Calculated properties

We ran DFT (r2SCAN) on ordered Hf$_{0.75}$Ti$_{0.25}$O$_2$ (space group I$\bar{4}$2m, No. 121) (+2.4% uniaxial strain parallel to [110]) and found that its volume is 11 Å³ per atom.

When ordered AlP$_{0.5}$As$_{0.5}$ (space group R3m, No. 160) ((0001) in-plane biaxial strain of +3%) is calculated with GFN1-xTB (tight binding), the volume is 22 Å³ per atom.

We ran rev-vdW-DF2 on ordered PbS$_{0.25}$Se$_{0.75}$ (space group Pmm2, No. 25) (remark: doubtful) and found that its hole mass (harmonic mean over directions) is 0.126 m_e.

When Mg$_2$ZnO$_3$ (space group Immm, No. 71) (under biaxial strain of +2% in the (010) plane, other dimensions fixed) is calculated with DFT (PBE) (remark: without LO-TO splitting), the highest zone-center phonon is 454 cm⁻¹.

When LiAuSe (space group P6$_3$/mmc, No. 194) is calculated with DFT (PBEsol) (remark: doubtful), the density is 8.071 g/cm³ and the lattice constant c is 7.094 Å.

We ran DFT (PBE) on Cd$_2$SnO$_4$ (cadmium orthostannate) (space group Pbam, No. 55) and found that its energy relative to the Imma structure is 0.31 meV/atom.

When Cd$_2$ZnTe$_3$ (space group P3m1, No. 156) is calculated with DFT (PBEsol), the volume is 32 Å³ per atom.

When CsMnI$_3$ (cesium manganese triiodide) (space group P6$_3$/mmc, No. 194) ((0001) in-plane biaxial strain of -2.4%) is calculated with PBE+U, the magnetic moment is 0.0 μB per atom.

When CdCl2 (space group R-3m) is calculated with r²SCAN+D3(BJ), the lowest optical phonon at the zone centre (negative if imaginary) is 134.6 cm⁻¹, the mean electronic relative permittivity is 3.261, the long-wavelength refractive index (mean over directions) is 1.806 and the birefringence (extraordinary less ordinary index) is -0.150. As measured, it has a refractive index of 1.714 (at 589 nm, least principal value).

We ran DFT-LDA on 2H-Si$_{0.5}$Ge$_{0.5}$ and found that its volume is 21 Å³ per atom.

We ran DFT (PBEsol) on SrLaFeO$_4$ (space group Cmcm, No. 63) (remark: doubtful: it includes the strain energy of another functional's geometry) and found that its formation energy is -2.6 eV per atom.

When Sr2ZrHfO6 (space group P4/mmm) is calculated with hybrid DFT (HSE06), the calculated band gap is 5.0 eV.

When S (sulphur) (space group Pm$\bar{3}$m, No. 221) is calculated with DFT-LDA, the volume is 16 Å³ per atom. In experiments on S (Fddd), the volume is 25.52 Å³/atom (diffraction).

We ran SevenNet-l3i5 (machine-learned potential) on H$_2$NbBiO$_6$ (space group R$\bar{3}$, No. 148) and found that its lowest optical phonon at the zone centre (negative if imaginary) is -1503 cm⁻¹.

We ran PBE+D3(BJ) on LiBiSCl2 (space group Cmcm) and found that its volume is 21 Å³ per atom.

We ran DFT-LDA on cubic barium tin oxide (space group Pm$\bar{3}$m, No. 221) and found that its shear modulus (Hill average) is 105.0 GPa, its Young's modulus (Hill average) is 260.4 GPa, its elastic constant C11 is 308.6 GPa, its elastic constant C12 is 95.52 GPa and its elastic constant C44 is 104.0 GPa. As measured, BaSnO3 (Pm-3m) has a shear modulus of 99.9 GPa (cubic, ceramic, 298 K, about 95% dense) and a Young's modulus of 244 GPa (cubic, ceramic, 298 K, about 95% dense).

We ran DFT (PBE) on ZrSiS (zirconium silicon sulfide) (space group P4/nmm, No. 129) ((001) in-plane biaxial strain of +2.4%) and found that its lowest optical phonon at the zone centre (negative if imaginary) is 118.4 cm⁻¹.

When Ta$_3$Ru$_8$Al (space group R3m, No. 160) is calculated with DFT (PBEsol), the lattice constant a is 5.037 Å, the lattice constant c is 24.58 Å, the density is 12.71 g/cm³ and the mean distance to the nearest neighbour is 2.640 Å.

We ran DFT (PBEsol) on Ge$_2$SiN$_4$ (space group Cc, No. 9) (shear strain of +1.2% between the [100] and [010] directions) and found that its electron effective mass is 0.30 electron masses.

We ran DFT (PBEsol) on Al$_6$P$_5$As (space group P3m1, No. 156) and found that its lattice constant a is 3.893 Å, its lattice constant c is 19.07 Å, its density is 2.599 g/cm³, its mean distance to the nearest neighbour is 2.374 Å, its shortest distance from Al to its first shell of neighbours is 2.368 Å and its longest distance from Al to its first shell of neighbours is 2.452 Å.

When SiSn (space group P3m1) is calculated with DFT (PBE), the volume is 28 Å³ per atom.

When Ta2NbMoCo8 (space group P3m1) (+1.6% uniaxial strain along [0001]) is calculated with PET-OMat-S (machine-learned potential), the volume is 13 Å³ per atom.

We ran DFT-LDA on Cs$_2$PbSnI$_6$ (space group P4/m, No. 83) (at 6 GPa) and found that its volume is 37 Å³ per atom.

When Sb$_2$Te$_3$ (antimony tritelluride) (space group R$\bar{3}$m, No. 166) is calculated with PBE+D3, the formation energy is -0.1 eV per atom. As measured, it has a formation enthalpy of -56.5 kJ/mol (rhombohedral, 298 K).

We ran PBE+D3(BJ) on ordered Hf$_{0.5}$Zr$_{0.5}$Cl$_4$ (space group P2, No. 3) and found that its lowest optical phonon at the zone centre (negative if imaginary) is 39.55 cm⁻¹.

When GaAl2N3 (space group Cm) is calculated with HSE06@PBE, the calculated smallest direct gap is 4.708 eV. As measured, GaAl2N3 (alloy, P63mc) has a band gap of 4.87 eV (film, optical transmittance and reflectance).

We ran LAK on ZrTiS$_2$Se$_2$ (space group P3m1, No. 156) and found that its calculated smallest direct gap is 0.539 eV.

We ran SCAN on BaFe$_2$TiO$_6$ (space group R3, No. 146) (+1% uniaxial strain parallel to [0001]) (remark: doubtful) and found that its electron effective mass is 4.78 electron masses.

When Mg$_2$Pb (dimagnesium plumbide) (space group Fm$\bar{3}$m, No. 225) is calculated with DFT (PBEsol), the volume is 27 Å³ per atom. As measured, it has a volume of 26.62 Å³/atom (diffraction).

When wurtzite ZnS (space group P63mc) (-1% biaxial strain in the (10-10) plane) is calculated with HSE06@PBE, the calculated band gap is 3.3 eV. As measured, unstrained ZnS (2H, P63mc) has a band gap of 3.91 eV (2 K, gap at Gamma).

When TaGe$_2$ (tantalum digermanide) (space group I4/mmm, No. 139) (at 9 GPa) is calculated with PET-OMat-S (machine-learned potential), the volume is 17 Å³ per atom. In experiments on TaGe2 (P6222) at ambient pressure, the volume is 15.79 Å³/atom (diffraction).

When cubic caesium calcium chloride ((110) in-plane biaxial strain of -1.5%) is calculated with PET-MAD-S 1.6+D3(BJ) (machine-learned potential) (remark: without LO-TO splitting), the highest zone-center phonon is 312 cm⁻¹.